orthorhombic Br3 Cl3 Ti2 in Amm2, No. 38 by HSE06+D3(BJ) => calculated band gap 1.3 eV
tetragonal copper selenophosphate in I-42m, No. 121 by PET-OMAD-S (machine-learned potential) => V/N 20 Å3/atom [experimental value: Cu3PSe4 (Pmn21): volume 20.45 Å³/atom (diffraction)]
monoclinic Be1 Cd1 Hg4 Te8 Zn2 in Cm, No. 8 by r2SCAN0 => calculated band gap 1.5 eV
cubic Mo-Co-Pt compound MoCo4Pt in F-43m, No. 216 by MACE-MPA-0 (machine-learned potential) (remark: without LO-TO splitting) => top zone-centre optical mode 252 cm-1
tetragonal Pd-Au-Sn compound PdAu6Sn in I4/mmm, No. 139, fixed PdAu6Ga cell by HISS+SOC => calculated band gap 0.0 eV
tetragonal Mn-Cu-Hg compound MnCu4Hg5 in P4/mmm, No. 123, -1.2% biaxial strain parallel to (001) by vdW-DF2 => magnetic moment 0.4 μB per atom
orthorhombic Pd-Zn compound Pd5Zn3 in Cmmm, No. 65, +3% biaxial strain parallel to (010) by hybrid DFT (HSE06) => calculated band gap 0.0 eV
AgCuZn4 in C2/m, -4.5% biaxial strain in the (100) plane, other dimensions held by DFT (r2SCAN) => mean nearest-neighbour distance 2.534 angstrom, minimum first-shell distance around Zn 2.505 angstrom, longest Zn bond length in the first coordination shell 2.910 angstrom
monoclinic Al2 As2 In3 Sb3 in Cm, No. 8, +2% biaxial strain parallel to (001) by DFT (r2SCAN) => strain energy 6.716 meV/atom, mean in-plane stress σ_∥ (positive = tensile) 1.767 GPa
rhombohedral Cd5Mg2Te7 (cadmium magnesium telluride) in R3m, No. 160, uniaxial strain ε = -0.8% along [0001] by PET-OMat-S (machine-learned potential) => strain energy 0.299 meV/atom, tension-positive uniaxial stress -0.349 GPa
tetragonal carborundum in P-4m2, No. 115 by MS-B86bl => V/N 11 Å3/atom [experimental value: SiC (R3m): volume 10.33 Å³/atom (diffraction)]
monoclinic GaAlN2 (gallium aluminum nitride) in Cm, No. 8, (100)-plane biaxial strain: +1.5%, cell clamped out of plane by DFT (PBEsol) => electron effective mass m* 0.23 m_0
orthorhombic Ge1 O8 Si1 Sr4 in Cmmm, No. 65 by rigid-ion Morse (force field) => V/N 13 Å3/atom
tetragonal BeMn3Te4 (beryllium manganese telluride) in P-4m2, No. 115, uniaxial strain ε = +2.25% along [110] by DFT (r2SCAN) => calculated band gap 1.6 eV
trigonal Be1 Se2 Te1 Zn2 in P3m1, No. 156 by DFT (PBEsol) => cell length a 3.984 angstrom, c-axis length 9.735 angstrom, mass per unit volume 5.279 g/cm3, mean nearest-neighbour distance 2.364 angstrom
tetragonal V-Zn compound V7Zn in I4/mmm, No. 139 by DFT (PBEsol) => V/N 13 Å3/atom